GGA-PBE gives an isolated sheet of NbMoS₃Se (-0.75% uniaxial strain along the shortest lattice vector) a N(E) within ~0.2 eV of EF of 0.476 states/eV per atom, an energy difference ΔE with respect to the unstrained lattice of 0.590 meV per atom and a uniaxial stress (tension positive) of -0.794 N/m. GGA-PBEsol gives FeCoPdNi (Pmmm) (+1.5% [010] uniaxial strain) a N(E) within ~0.2 eV of EF of 0.767 states/eV per atom, a spin polarisation near the Fermi level of -62.36 %, a largest on-site spin moment of 2.907 μ_B, an energy difference ΔE with respect to the unstrained lattice of 1.079 meV per atom and a uniaxial normal stress (compression negative) of 2.281 GPa. GGA-PBE predicts that fluorite-type PtSn₂ has a N(E) within ~0.2 eV of EF of 0.362 states/eV per atom and a Fermi-surface average of vF of 8.877 10⁵ m/s. GGA-PBE predicts that PbAl₂SnO₆ (P4/mmm) (remark: doubtful) has a N(E) within ~0.2 eV of EF of 0.189 states/eV per atom. PBE+D3(BJ) predicts that GaAs (P6₃/mmc) has a N(E) within ~0.2 eV of EF of 0.419 states/eV per atom and a Fermi-surface average of vF of 8.896 10⁵ m/s. r²SCAN gives SrEu₃O₄ (Pm-3m) (using the BaEu₃O₄ cell parameters) a N(E) within ~0.2 eV of EF of 0.349 states/eV per atom, a spin polarisation near the Fermi level of 93.58 % and a largest on-site spin moment of 6.715 μ_B. GGA-PBEsol predicts that Ru₃Co (P-6m2) (-2% (0001) biaxial strain) (remark: doubtful) has a N(E) within ~0.2 eV of EF of 1.165 states/eV per atom, a Fermi-surface average of vF of 3.752 10⁵ m/s, an energy difference ΔE with respect to the unstrained lattice of 18.51 meV per atom and a mean in-plane stress (negative in compression) of -14.22 GPa. DFT-LDA predicts that BaPd5 (P6/mmm) (+2.25% shear strain between [11-20] and [1-100]) has a N(E) within ~0.2 eV of EF of 0.892 states/eV per atom, an energy difference ΔE with respect to the unstrained lattice of 1.154 meV per atom and a shear stress τ of 0.920 GPa. r²SCAN predicts that rock-salt VO (Fm-3m) (using the VN cell parameters) has a N(E) within ~0.2 eV of EF of 0.828 states/eV per atom, a Fermi-surface average of vF of 2.527 10⁵ m/s, a spin polarisation near the Fermi level of 70.27 % and a largest on-site spin moment of 2.186 μ_B. GGA-PBEsol predicts that SnGe (P6₃/mmc) has a N(E) within ~0.2 eV of EF of 0.524 states/eV per atom. WC predicts that Cu₂AlB₂ (Cmmm) has a N(E) within ~0.2 eV of EF of 0.295 states/eV per atom. GGA-PBE predicts that Si₂CGe (Pmm2) has a N(E) within ~0.2 eV of EF of 0.127 states/eV per atom. LAK predicts that MoP (P-6m2) has a N(E) within ~0.2 eV of EF of 0.373 states/eV per atom and a Fermi-surface average of vF of 6.305 10⁵ m/s. GGA-PBE gives Ga₂Pb (Fd-3m) a N(E) within ~0.2 eV of EF of 0.444 states/eV per atom. RPBE gives Ca₂AuInO₄ (P4/mmm) a N(E) within ~0.2 eV of EF of 0.144 states/eV per atom. GGA-PBE predicts that Ni₃Cu (R-3m) has a N(E) within ~0.2 eV of EF of 1.403 states/eV per atom, a Fermi-surface average of vF of 2.426 10⁵ m/s, a spin polarisation near the Fermi level of -72.36 % and a largest on-site spin moment of 0.657 μ_B. r²SCAN predicts that CuPt-ordered In2SbAs (R3m) (-2.4% biaxial strain in the (0001) plane) (remark: doubtful) has a N(E) within ~0.2 eV of EF of 0.016 states/eV per atom. RPBE predicts that Zr5CN4 (R-3m) has a N(E) within ~0.2 eV of EF of 0.324 states/eV per atom. DFT-LDA predicts that NiPd (R-3m) has a N(E) within ~0.2 eV of EF of 1.636 states/eV per atom, a Fermi-surface average of vF of 2.959 10⁵ m/s, a spin polarisation near the Fermi level of -70.54 % and a largest on-site spin moment of 0.769 μ_B. DFT-LDA predicts that PdAg₂Cu₃Sn₂ (Pm) (-1.6% [100] uniaxial strain) has a N(E) within ~0.2 eV of EF of 0.300 states/eV per atom and a uniaxial normal stress (compression negative) of -1.544 GPa. revPBE gives NaBaSnBiO₆ (F-43m) (remark: doubtful) a N(E) within ~0.2 eV of EF of 0.135 states/eV per atom. GGA-PBEsol predicts that theta-CuGa₂ (P4/mmm) (+1.5% (001) biaxial strain) has a N(E) within ~0.2 eV of EF of 0.268 states/eV per atom, a Fermi-surface average of vF of 10.68 10⁵ m/s and a mean in-plane stress (negative in compression) of 2.020 GPa. GGA-PBEsol gives rock-salt VC a N(E) within ~0.2 eV of EF of 0.541 states/eV per atom and a Fermi-surface average of vF of 4.819 10⁵ m/s. GGA-PBEsol predicts that Ni₃Zn₃Ge₂ (Pm) (+1% (001) biaxial strain) has a N(E) within ~0.2 eV of EF of 0.395 states/eV per atom, an energy difference ΔE with respect to the unstrained lattice of 1.305 meV per atom and a mean in-plane stress (negative in compression) of 1.690 GPa. DFT-LDA predicts that CrB-type NiB (+0.75% [001] uniaxial strain) has a N(E) within ~0.2 eV of EF of 0.273 states/eV per atom, a Fermi-surface average of vF of 4.948 10⁵ m/s, an energy difference ΔE with respect to the unstrained lattice of 0.353 meV per atom and a uniaxial normal stress (compression negative) of 2.131 GPa. Measurements on unstrained Co (P63/mmc) find an ordered moment of 1.71 μB (powder, for Co). r²SCAN predicts that hcp Co ((0001)-plane biaxial strain: +1.6%, cell clamped out of plane) has a N(E) within ~0.2 eV of EF of 0.795 states/eV per atom, a Fermi-surface average of vF of 3.546 10⁵ m/s, a spin polarisation near the Fermi level of -67.50 %, a largest on-site spin moment of 1.911 μ_B and a mean in-plane stress (negative in compression) of 8.610 GPa. DFT-LDA gives TiMoN₂ (P6₃/mmc) (pressure: 16 GPa) a N(E) within ~0.2 eV of EF of 0.582 states/eV per atom. rSCAN predicts that TaW₃Mo₂ (Cm) has a N(E) within ~0.2 eV of EF of 0.406 states/eV per atom. DFT-LDA predicts that AgIn (Pm) (+1.6% biaxial strain in the (001) plane) has a N(E) within ~0.2 eV of EF of 0.318 states/eV per atom. revTPSS gives CdHgAsF (P-6m2) a N(E) within ~0.2 eV of EF of 0.148 states/eV per atom. GGA-PBE predicts that BeHg₂ (Amm2) has a N(E) within ~0.2 eV of EF of 0.291 states/eV per atom. rev-vdW-DF2 predicts that Al₂WMo (C2/m) (-2% (001) biaxial strain) has a N(E) within ~0.2 eV of EF of 0.537 states/eV per atom and a Fermi-surface average of vF of 6.666 10⁵ m/s.